Calculated properties

Compound; Space group; Method; Remark; Calculated Eg [eV]; experiment
IrSnTeSe₆; P312, No. 149; r²SCAN+rVV10; -; 0.0; -
InCsTe₂; C2/c, No. 15; DFT-HSE06; -; 2.3; InCsTe2 (I4/mcm): band gap 2.16 eV
Sc2CHF; P-3m1; r²SCAN+rVV10; -; 0.4; -
ZrC₂O₆; Pa-3, No. 205; r²SCAN+rVV10; -; 4.2; -
In₂GeSe₂; P-3m1, No. 164; r²SCAN+rVV10; -; 0.0; -
Pb₃P₂O₈; C2/c, No. 15; r²SCANh; -; 4.6; -
Al₂BeTeSe₃; P1, No. 1; DFT-HSE06; -; 2.7; -
NaMo3Se3; P63/m; DFT-HSE06; -; 0.4; -
Si₂O₃NH; P3₁, No. 144; DFT-HSE06; -; 6.7; -
IrCuO₂; Cm, No. 8; DFT-r2SCAN; -; 0.0; -
CaAgAs; Pnma; r²SCAN+rVV10; -; 0.2; -
La5PtGa3P; Imm2; DFT-HSE06; -; 0.0; -
InFeBiTe₄; Pc, No. 7; r²SCAN+rVV10; without spin-orbit coupling; 0.4; -
AuCsI₄O₁₂; P-1, No. 2; r²SCANh; -; 3.2; AuCsI4O12 (C2): band gap 2.6 eV
TiZnN₂; Pmc2₁, No. 26; DFT-HSE06; -; 3.1; -
Mo₄AlLiO₈; F-43m, No. 216; DFT-HSE06; -; 2.5; -
Co2PtS3; I4/mmm; r²SCAN+rVV10; -; 0.0; -
Cu₂O₅S; C2/c, No. 15; DFT-HSE06; -; 3.6; -
Mo₂YN₅; C2, No. 5; r²SCAN+rVV10; -; 0.1; -
Fe3TiO6; P1; r²SCAN+U; -; 1.0; -
PdHf₅Ca; C2/m, No. 12; DFT-r2SCAN; -; 0.0; -
ScHo₂Ge₂; P4/mbm, No. 127; DFT-r2SCAN; 4f levels left out; 0.0; -
AlCuNF; I-42d, No. 122; DFT-r2SCAN; -; 1.3; -
CoBr2; Pnnm; DFT-HSE06; -; 3.3; CoBr2 (P-3m1): band gap 3.0 eV (film, 1 layer, scanning tunnelling spectroscopy)